DFT results

At the PBEsol level, tetragonal Ag2Ti in I4/mmm shows a lowest optical phonon at the zone centre (negative if imaginary) of 155.6 cm⁻¹.

According to r2SCAN, Zn3SSe2 in I-4m2 (+0.8% biaxial strain in the (001) plane) has a lattice constant a of 3.972 Å, a lattice constant c of 16.55 Å, a density of 4.912 g/cm³, a mean distance to the nearest neighbour of 2.405 Å, a shortest distance from S to its first shell of neighbours of 2.364 Å and a longest distance from S to its first shell of neighbours of 2.364 Å.

According to TASK, L10 CuAu in P4/mmm (+2% uniaxial strain along [110]) has a calculated band gap of 0.00 eV.

According to PBEsol, LaLuS2 in R3m has a resistivity times mean free path, ρλ (in the basal plane) of 28.75 10⁻¹⁶ Ω m², a resistivity times mean free path, ρλ (along c) of 49.11 10⁻¹⁶ Ω m², a Poisson's ratio (Hill average) of 0.258, a longitudinal speed of sound in a polycrystal of 4.750 km/s, a transverse speed of sound in a polycrystal of 2.714 km/s and an elastic Debye temperature of 321.6 K.

At the PBEsol+DMFT level, cubic AlNiSb in F-43m shows a largest lasting moment of a d shell in the paramagnet of 0.030 μB, a largest instantaneous moment of a d shell of 0.942 μB and a mass enhancement of the quasiparticles of 1.097.

According to GW (G0W0@PBE), orthorhombic Au2BaP4 in Fddd (-1% biaxial strain in the (010) plane) has a calculated smallest direct gap of 1.143 eV.

According to r2SCAN+D3(BJ), RuNO2F6 in Cmmm (at 4.5 GPa) has a net magnetic moment of 0.30 μB per atom.

According to r2SCAN, rhombohedral InNaSeTe in R3m (remark: doubtful) has a hole mass (harmonic mean over directions) of 0.771 m_e.

At the LDA level, tetragonal Cu4PtCoMg2 in I4/mmm (remark: not the ground state) shows a calculated band gap of 0.00 eV.

At the GFN1-xTB (tight binding) level, orthorhombic B5N3PAs in Imm2 (+3% biaxial strain in the (100) plane) shows a volume of 8.8 Å³ per atom.

According to MACE-MPA-0 (machine-learned potential), cubic ZnIrBa2O6 in Fm-3m (at 3 GPa) (remark: not the ground state) has a volume of 13.6 Å³ per atom.

At the SevenNet-0+D3(BJ) (machine-learned potential) level, Zn5S4Te in R3m shows a bulk modulus of 68 GPa.

At the PBEsol level, tetragonal Zn2Hg2CdSe5 in I-4m2 (-1% biaxial strain in the (001) plane) (remark: without LO-TO splitting) shows a highest zone-center phonon frequency of 215 cm⁻¹.

According to r2SCAN, KRhTe2 in P-3m1 has a calculated band gap of 0.70 eV.

At the HSE06 level, ZrAuGe2 in P4/nmm shows a volume of 18.0 Å³ per atom.

At the PET-OMAD-S (machine-learned potential) level, orthorhombic AgZnCaBa in Amm2 shows a shear modulus (Hill average) of 9.70 GPa, a Young's modulus (Hill average) of 25.76 GPa, a Poisson's ratio (Hill average) of 0.328, a longitudinal speed of sound in a polycrystal of 2.802 km/s, a transverse speed of sound in a polycrystal of 1.417 km/s and an elastic Debye temperature of 152.0 K.

At the HSE06 level, NiLi7 in Fm-3m (on the lattice of NiAg7) shows a density of states within about 0.2 eV of the Fermi level of 0.390 states/eV per atom, a spin polarisation near the Fermi level of -19.75 % and a largest spin moment on one atom of 0.939 μB.

According to AM05, anticotunnite Li2O (+0.5% uniaxial strain along [010]) has a calculated smallest direct gap of 5.690 eV.

At the BEEF-vdW level, tetragonal Fe4La3CaC4 in I4mm shows a density of states within about 0.4 eV of the Fermi level of 0.987 states/eV per atom and an energy of mixing from CaFeC and LaFeC in the P4/nmm structure of 6.470 meV/atom.

According to HSE06, monoclinic TiSnO3 in P21/m (+1.2% biaxial strain in the (010) plane) has a calculated band gap of 3.14 eV. Experiment gives unstrained TiSnO3 (R-3) a band gap of 1.82 eV (powder, diffuse reflectance).

At the r2SCAN level, Cs2NaAsBr2Cl4 in I4/mmm shows a static dielectric constant of 10.7.

At the PBEsol+U level, monoclinic Zn3CaTe4 in Pm (remark: doubtful) shows a mean electronic relative permittivity of 7.672 and a long-wavelength refractive index (mean over directions) of 2.770.

At the MACE-MPA-0 (machine-learned potential) level, hexagonal Co3ZnGe2 in P6/mmm shows a shear modulus (Hill average) of 74.72 GPa, a Young's modulus (Hill average) of 192.0 GPa, an elastic constant C11 of 244.7 GPa, an elastic constant C12 of 105.1 GPa, an elastic constant C13 of 85.37 GPa and an elastic constant C33 of 298.8 GPa.

At the HSE12s level, tetragonal HfGeSe4 in I41/a (+2.4% uniaxial strain along [100]) shows a density of states within about 0.4 eV of the Fermi level of 0.128 states/eV per atom, an energy relative to the unstrained cell of 4.930 meV/atom and a uniaxial stress, positive in tension of 2.938 GPa.

At the PBEsol level, Zr3CuAu2Ga3Sn3 in P-1 (-3% biaxial strain in the (010) plane) shows a volume of 17.9 Å³ per atom.

According to TASK, TeSbI in P21/m has a calculated band gap of 1.53 eV. In experiments on TeSbI (phase not stated), the optical gap is 1.25 eV (along c, E parallel to c).

According to r2SCAN+D4, rhombohedral Zn3CaSeTe3 in R3m (at 2 GPa) has a calculated smallest direct gap of 1.972 eV.

At the r2SCAN level, tetragonal AlIn5Ag2 in I4/mmm shows a density of 7.635 g/cm³, a mean distance to the nearest neighbour of 3.137 Å, a lattice constant a of 6.387 Å, a lattice constant c of 8.710 Å and a mean distance from the In site to its 12 nearest neighbours of 3.156 Å.

At the WC level, monoclinic Ga2Lu2SiGe3O14 in C2/m shows a calculated band gap of 1.69 eV.

According to BEEF-vdW, cubic GaAuLi2 in F-43m has a volume of 15.5 Å³ per atom. As measured, it has a volume of 14.81 Å³/atom (diffraction).

According to PBEsol, rhombohedral AlV3Nb2 in R-3m has a calculated band gap of 0.00 eV.

According to HSE06, hexagonal Zn2Zr6P in P-62m has a calculated band gap of 0.00 eV.